DFT results

compound  symmetry  case  theory  result  measured
MgZrCuAg  F-43m  -  r²SCAN  average DOS within approximately ±0.2 eV of the Fermi level 0.454 states/eV per atom; average electron speed at the Fermi level 5.044 10⁵ m/s; intraband plasma frequency ω_p (isotropic average) 4.252 eV; directionally averaged resistivity–mean free path product 15.36 10⁻¹⁶ Ω m²  -
VZrCN  I41md, no. 109  on the lattice of VNbCN  optB88-vdW  average DOS within approximately ±0.2 eV of the Fermi level 0.565 states/eV per atom  -
Ni2HfAs2  P-3m1, no. 164  -  r²SCAN  average DOS within approximately ±0.2 eV of the Fermi level 0.548 states/eV per atom  -
Ta4CuIrAl4  Amm2, no. 38  -  r2SCAN+rVV10  average DOS within approximately ±0.2 eV of the Fermi level 0.484 states/eV per atom  -
CaAuCuGe2  I-4m2  -  GGA-PBEsol  average DOS within approximately ±0.2 eV of the Fermi level 0.308 states/eV per atom; modulus of rigidity (Hill average) 22.51 GPa; Young's modulus (Voigt–Reuss–Hill average) 62.10 GPa; C11 138.4 GPa; C12 31.47 GPa; C13 75.25 GPa  -
WFe2Ni  P4/mmm, no. 123  at 7.5 GPa  r2SCAN+SOC  average DOS within approximately ±0.2 eV of the Fermi level 0.476 states/eV per atom; largest atomic spin magnetic moment 1.616 μ_B; largest orbital moment magnitude on any atom 0.049 μ_B  -
anti-CdI2-type dititanium oxide  P-3m1, no. 164  +4.5% shear strain between [11-20] and [1-100]  HSE  average DOS within approximately ±0.2 eV of the Fermi level 0.249 states/eV per atom; average electron speed at the Fermi level 5.098 10⁵ m/s; strain energy per atom 9.852 meV/atom; τ_shear 5.943 GPa  -
Au2SnSb  R-3m, no. 166  +1.5% biaxial strain in the (11-20) plane, other dimensions held  r2SCAN+rVV10  average DOS within approximately ±0.2 eV of the Fermi level 0.455 states/eV per atom; average electron speed at the Fermi level 10.21 10⁵ m/s; strain energy per atom 5.971 meV/atom; average of the two in-plane principal stresses (tension taken as positive) 2.681 GPa  -
Ca2RuZn6  P-3m1  -  SOGGA  average DOS within approximately ±0.2 eV of the Fermi level 0.397 states/eV per atom  -
hexagonal Ni3Sn  -  -1.2% uniaxial strain along [1-100]  LDA  average DOS within approximately ±0.2 eV of the Fermi level 0.593 states/eV per atom  -
Ti5AlC2  P-6m2, no. 187  on the lattice of Zr5AlC2  OFR2  average DOS within approximately ±0.2 eV of the Fermi level 0.850 states/eV per atom  -
Nb3Mo2Pd  P4/mmm, no. 123  -  r2SCAN-L  average DOS within approximately ±0.2 eV of the Fermi level 0.911 states/eV per atom  -
WIr2Ni  I4/mmm, no. 139  -  vdW-DF2  average DOS within approximately ±0.2 eV of the Fermi level 1.000 states/eV per atom; average electron speed at the Fermi level 3.259 10⁵ m/s  -
NbPt4  I4/m, no. 87  -  GGA-PBEsol  average DOS within approximately ±0.2 eV of the Fermi level 1.025 states/eV per atom; modulus of rigidity (Hill average) 105.5 GPa; Young's modulus (Voigt–Reuss–Hill average) 281.1 GPa; C11 401.4 GPa; C12 205.7 GPa; C13 228.8 GPa  -
rock-salt tantalum carbide  Fm-3m, no. 225  +1.5% uniaxial strain along [110]  LDA  average DOS within approximately ±0.2 eV of the Fermi level 0.311 states/eV per atom; average electron speed at the Fermi level 9.469 10⁵ m/s; intraband plasma frequency ω_p (isotropic average) 8.278 eV; directionally averaged resistivity–mean free path product 6.935 10⁻¹⁶ Ω m²; strain energy per atom 3.499 meV/atom; uniaxial stress σ (positive in tension) 7.074 GPa  unstrained TaC (Fm-3m): plasma energy = 7.9 eV (fit to optical phase data)
face-centered cubic zinc  -  -  r²SCAN  average DOS within approximately ±0.2 eV of the Fermi level 0.289 states/eV per atom; average electron speed at the Fermi level 14.87 10⁵ m/s  -
NbRu2In  Fm-3m, no. 225  -  LDA  average DOS within approximately ±0.2 eV of the Fermi level 0.106 states/eV per atom  -
MoZrTa2Si2  Fmm2, no. 42  -  HSE  average DOS within approximately ±0.2 eV of the Fermi level 0.439 states/eV per atom  -
Zr5Ni3  P4/mmm  -  HSEsol+SOC  average DOS within approximately ±0.2 eV of the Fermi level 0.713 states/eV per atom  -
Ga4NP2Sb  P3m1, no. 156  -2% uniaxial strain along [1-100]  AM05  average DOS within approximately ±0.2 eV of the Fermi level 0.127 states/eV per atom  -
Ge5Si2C  Cmm2  -  r²SCAN  average DOS within approximately ±0.2 eV of the Fermi level 0.053 states/eV per atom  -
Nb3Se2  R-3m, no. 166  -  LDA  average DOS within approximately ±0.2 eV of the Fermi level 0.824 states/eV per atom  -
Au2AgNiIn2  C2, no. 5  +1% biaxial strain in the (010) plane  GGA-PBEsol  average DOS within approximately ±0.2 eV of the Fermi level 0.446 states/eV per atom; strain energy per atom 1.424 meV/atom; average of the two in-plane principal stresses (tension taken as positive) 1.269 GPa  -
Ta5Cu  Cmmm  -  AM05  average DOS within approximately ±0.2 eV of the Fermi level 0.715 states/eV per atom  -
CuAg2SnTe4  I-42m, no. 121  -  WC  average DOS within approximately ±0.2 eV of the Fermi level 0.480 states/eV per atom  -
Y2RhPd  Fm-3m, no. 225  -  HSE  average DOS within approximately ±0.2 eV of the Fermi level 0.429 states/eV per atom; average electron speed at the Fermi level 7.856 10⁵ m/s  -
Ru4Al3Sn  Pmmm  on the lattice of Ru4Al3Ge  SCAN+rVV10  average DOS within approximately ±0.2 eV of the Fermi level 0.639 states/eV per atom  -
WRh3  P63/mmc, no. 194  -  GGA-PBEsol  average DOS within approximately ±0.2 eV of the Fermi level 0.731 states/eV per atom  -
TaMoC2  R3m  -  HSE  average DOS within approximately ±0.2 eV of the Fermi level 0.327 states/eV per atom; average electron speed at the Fermi level 5.789 10⁵ m/s  -
1T-zirconium ditelluride  -  -  LDA (VWN)  average DOS within approximately ±0.2 eV of the Fermi level 0.324 states/eV per atom; average electron speed at the Fermi level 4.387 10⁵ m/s  -
MgSn2Bi2  Cmc21  on the lattice of MgSn2Sb2  LDA  average DOS within approximately ±0.2 eV of the Fermi level 0.375 states/eV per atom  -
Hf4Al2CN  P-3m1, no. 164  -  GGA-PBEsol  average DOS within approximately ±0.2 eV of the Fermi level 0.363 states/eV per atom; modulus of rigidity (Hill average) 110.6 GPa; Young's modulus (Voigt–Reuss–Hill average) 267.5 GPa; C11 299.9 GPa; C12 67.89 GPa; C13 96.98 GPa  -